Simulation summary

* hexagonal CaTa4O11 (space group P6322): HSE volume 12.8 Å³ per atom [measured: volume = 12.84 Å³/atom (diffraction)]
* zinc-blende CdS (space group F-43m): DFT-LDA volume 23.9 Å³ per atom [measured: volume = 24.81 Å³/atom (diffraction)]
* 1T-ZrSe2 (space group P-3m1): r²SCAN volume 26.8 Å³ per atom
* hexagonal NbAu2 (space group P6/mmm): GGA-PBE volume 17.5 Å³ per atom [measured: volume = 16.89 Å³/atom (diffraction)]
* CePt2 (space group Fd-3m): r2SCAN+D4 volume 19.3 Å³ per atom
* Heusler Pd2ZrAl (space group Fm-3m): HSE volume 16.6 Å³ per atom
* 1T-HfTe2: r2SCAN0 volume 32.6 Å³ per atom
* orthorhombic FeOCl (space group Pmmn): optB88-vdW volume 16.2 Å³ per atom [measured: volume = 16.47 Å³/atom (diffraction)]
* CsCl-type CsBr (space group Pm-3m): vdW-DF2 volume 42.8 Å³ per atom
* AlBr3 (space group P21/c): vdW-DF3-opt2 volume 31.5 Å³ per atom [measured: volume = 34.16 Å³/atom (293 K, diffraction)]
* D88 Zr5Si3: revPBE+D3 volume 18.4 Å³ per atom [measured: volume = 18.71 Å³/atom (diffraction)]
* diamond cubic Sn: revPBE volume 37.8 Å³ per atom [measured: volume = 34.19 Å³/atom (diffraction)]
* SrMn2As2 (space group P-3m1): BLYP volume 23.8 Å³ per atom
* orthorhombic CaZn2 (space group Imma): BLYP volume 23.2 Å³ per atom
* tetragonal ErVO4 (space group I41/amd): optB88-vdW volume 13.2 Å³ per atom [measured: volume = 13.17 Å³/atom (diffraction)]
* Cr2GeC MAX phase (space group P63/mmc): vdW-DF3-opt2 volume 11.1 Å³ per atom